* MgK$_{2}$Ge (space group Cmcm): DFT (r2SCAN) magnetic moment 0.00 μB/atom
* Hf$_{2}$MgYbS$_{6}$ (space group C2/m): DFT (r2SCAN) formation energy -1.91 eV/atom
* La2Si2O7 (space group P21/m), (101) surface: DFT (r2SCAN) surface energy 0.93 J/m2
* ScRu2Al (space group Fm-3m), (210) surface: DFT (r2SCAN) work function 4.06 eV
* Ba3Ag4 (space group R-3): r2SCAN+rVV10 volume 31.5 Å³/atom
* T2-Al$_{2}$MgC$_{2}$: GW (G₀W₀@r2SCAN) calculated band gap 2.74 eV
* ZrIr (space group Cmcm), (111) surface: DFT (r2SCAN) work function 3.86 eV
* monoclinic InSe (space group C2/m), interstitial H: the study of a defect (r2SCAN+rVV10, against HSE06's band edges) defect's formation energy in mid-gap, under the growth that favours it 1.80 eV
* Zr2CoAl3 (space group R-3m): DFT (r2SCAN) formation energy -0.55 eV/atom
* CuPt$_{6}$Ge(331) slab (space group Fm$\bar{3}$m): DFT (r2SCAN) surface energy 1.65 J/m2
* Ca2Cu6Pt7AuO24 (space group P-1): r2SCAN+U formation energy -0.96 eV/atom
* ordered RbIn$_{0.5}$Ga$_{0.5}$F$_{3}$ (space group Fm$\bar{3}$m): DFT (r2SCAN) density 4.36 g/cm³, energy above competing phases 59 meV/atom, cohesive energy 3.97 eV/atom
* NiTiSi(11$\bar{2}$0) slab (space group P$\bar{6}$2m): DFT (r2SCAN) surface energy 2.53 J/m2
* AlCo$_{2}$Te (space group I4/mmm): DFT (r2SCAN) bulk modulus 45 GPa
* MoAl$_{6}$InAg$_{8}$F$_{32}$(001) slab (space group P$\bar{1}$): DFT (r2SCAN) ionization potential 4.33 eV
* NaRbSi$_{4}$O$_{9}$ (space group R3): hybrid DFT (HSE06) calculated band gap 5.92 eV
* Hf$_{9}$Si$_{8}$N$_{16}$ (space group C2/m), no spin: DFT (r2SCAN) density 8.29 g/cm³, cohesive energy 6.57 eV/atom, states at Fermi level 0.172 per eV per atom
* KSr$_{2}$C$_{2}$N$_{4}$ (space group P3m1): r2SCAN+rVV10 volume 22.2 Å³/atom
* LiSi$_{2}$P$_{3}$ (space group Cmc2$_{1}$): DFT (r2SCAN) calculated least direct gap 1.91 eV
* MgBi$_{2}$Te$_{4}$ (space group C2/m): r2SCAN+rVV10 formation energy -0.46 eV/atom
* NaTa$_{11}$B$_{4}$Bi$_{2}$ (space group Pmm2): DFT (r2SCAN) volume 16.5 Å³/atom
* RbDy2CuS4 (space group #63): r2SCAN+rVV10 formation energy -1.94 eV/atom
* Re$_{3}$Nb$_{2}$Ta (space group P$\bar{3}$m1): DFT (r2SCAN) magnetic moment 0.00 μB/atom
* ZrGaAlGe (space group I-4m2): DFT (r2SCAN) density 6.28 g/cm³, energy above competing phases 70 meV/atom, cohesive energy 4.45 eV/atom, states at Fermi level 0.43 per eV per atom
* Mg$_{2}$BiLuO$_{6}$ (space group R3): DFT (r2SCAN) formation energy -2.49 eV/atom
* Ni$_{2}$Co$_{2}$Li (space group I4/mmm): DFT (r2SCAN) (remark: the magnetic order is undecided) largest atomic moment 1.97 μB, magnetisation 1.00 T, size of the spin polarisation at Fermi level 68 %, lead of parallel spins over the best other order 1 meV per magnetic atom
* columbite titanium dioxide: r2SCAN+rVV10 bulk modulus 233 GPa [expt.: bulk modulus = 206 GPa (quasi-hydrostatic compression in a laser-heated diamond anvil cell)]
* Cu2CdTiO4 (space group P2/c): hybrid DFT (HSE06) volume 12.9 Å³/atom
* CoNdSi (space group P4/nmm): r2SCAN+rVV10 formation energy -0.66 eV/atom
* SnHf$_{2}$(11$\bar{1}$) slab (space group C2/m): DFT (r2SCAN) work function 4.19 eV
* Ga$_{2}$Ni$_{3}$Ge (space group P$\bar{3}$m1): DFT (r2SCAN) formation energy -0.24 eV/atom
* Cs4In3AlTe8 (space group Cc): r2SCAN+rVV10 bulk modulus 19 GPa